compound	space group	system	method	calculated band gap Eg [eV]	experiment
Nb3W2	C2/m	on the lattice of V3W2	DFT (r2SCAN)	0.00	-
thallium lead triiodide	#62	-	hybrid DFT (HSE06)	3.01	TlPbI3 (Cmcm): band gap = 2.25 eV (single crystal)
Pt5S8Se2	#164	at 0.5 gigapascals	HSE06+D3	0.94	-
Br6GePb2	#166	-	hybrid DFT (HSE06)	2.87	-
MgTe2Zn	#31	+3% strain along [100], no Poisson relaxation	DD-RSH-CAM	2.67	-
zinc-blende GaN	F-43m	-	DFT-LDA	1.82	band gap = 3.3 eV (zincblende, direct)
Ag2Al6MoNi	#38	at 6 gigapascals	hybrid DFT (HSE06)	0.00	-
LiTaO2	P63/mmc	-	r2SCAN0	3.57	-